Within PET-OMAD-S (machine-learned potential), HfTi3O8 in Pm is found to have a volume of 17 Å³/atom.

alpha-quartz SiO2 in P3121 was studied in non-SCC DFTB (tight binding), where its lowest optical phonon at the zone centre (negative if imaginary) equals 110.7 cm⁻¹.

KO in P-62m was studied in PBE, where its volume equals 19 Å³/atom. In the lab, KO (Cmce) shows a volume of 19.10 Å³/atom (diffraction).

Within PBEsol, cubic perovskite CaHfO3 in Pm-3m (at p = 12 GPa) is found to have a mean electron mass of 0.47 m_e.

Within revPBE, VNb2WC4 in Pmm2 (on the lattice of TaNb2WC4) is found to have a calculated band gap of 0.0 eV.

Within PBEsol, W2GeSi3 in Amm2 (ε_[100] = -2%, uniaxial) (remark: doubtful: the k-mesh, or the interpolation on it, may be too coarse) is found to have a density of states within about 0.2 eV of the Fermi level of 0.133 states/eV per atom.

Mo2Ta2TiSe10 in P3m1 was studied in RPBE (remark: doubtful: it includes the strain energy of another functional's geometry), where its energy of formation equals -0.6 eV/atom.

Within PET-OMat-S (machine-learned potential), NbOTe in Pmn2_1 is found to have a volume of 19 Å³/atom.

Within PBE, Al12As9SbP2 in Pm (-1.2% (010) biaxial strain) is found to have a mean electron mass of 0.32 m_e.

NbP in I4_1md (-1% (001) biaxial strain) was studied in PET-MAD-S 1.6 (machine-learned potential), where its energy relative to the unstrained cell equals 3.158 meV/atom and its mean in-plane stress, positive in tension equals -3.199 GPa.

A two-dimensional crystal of SnO2 was studied in r2SCAN+rVV10, where its calculated band gap equals 3.4 eV.

Within PBEsol, Fe2Pt3Pd3 in P4mm (+2.4% biaxial strain in the (001) plane, other dimensions held) is found to have a calculated band gap of 0.0 eV.

Within PBEsol, RbAlO2 in Fd-3m is found to have a Poisson's ratio (Hill average) of 0.311, a longitudinal speed of sound in a polycrystal of 6.409 km/s, a transverse speed of sound in a polycrystal of 3.354 km/s and an elastic Debye temperature of 440.9 K.

VPtSe4 in C2/m (+2.4% (100) biaxial strain) was studied in PBE+D3(BJ), where its volume equals 20 Å³/atom.

DyPtBi in F-43m was studied in PBEsol, where its density of states within about 0.2 eV of the Fermi level equals 2.888 states/eV per atom, its mean Fermi velocity equals 0.506 10⁵ m/s, its spin polarisation near the Fermi level equals -93.70 %, its largest spin moment on one atom equals 4.770 μB, its shear modulus (Hill average) equals 38.32 GPa and its Young's modulus (Hill average) equals 100.6 GPa.

CdCuS2 in P3m1 was studied in PET-OMat-S (machine-learned potential), where its volume equals 22 Å³/atom.